DFT-LDA predicts that TiS2 [P-3m1] (+3% biaxial strain in the (0001) plane, other dimensions held) has a mean Fermi velocity of 2.818 10⁵ m/s, an energy relative to the unstrained cell of 16.93 meV/atom and a mean in-plane stress, positive in tension of 4.989 GPa.
PBE+SOC predicts that BaGe [Cmcm, orthorhombic] (remark: doubtful) has a mean Fermi velocity of 3.096 10⁵ m/s.
GGA-PBE gives fcc Pb a mean Fermi velocity of 13.41 10⁵ m/s, a Drude plasma energy (mean over directions) of 8.901 eV and a resistivity times mean free path, ρλ (mean over directions) of 8.536 10⁻¹⁶ Ω m². Measurements on it find a plasma energy of 7.36 eV (Drude fit by eye to infrared optical constants).
GGA-PBE gives alpha-Zr ((101̄0) plane strained biaxially by +3%, remaining dimensions unchanged) (remark: doubtful) a mean Fermi velocity of 2.812 10⁵ m/s.
LAK gives Ta₂MnFe [P4/mmm, tetragonal] (remark: doubtful) a mean Fermi velocity of 3.817 10⁵ m/s.
LDA (VWN) gives TiCoMoAl [F4̄3m, cubic] (in the unit cell of TiWMoAl) (remark: doubtful) a mean Fermi velocity of 2.252 10⁵ m/s.
GGA-PBE predicts that CoAl₃ [Pm3̄m, cubic] (ε_[111] = -3%, uniaxial) (remark: doubtful) has a mean Fermi velocity of 5.495 10⁵ m/s.
GGA-PBEsol predicts that Li₂ScTa [Pmm2, orthorhombic] has a mean Fermi velocity of 3.219 10⁵ m/s.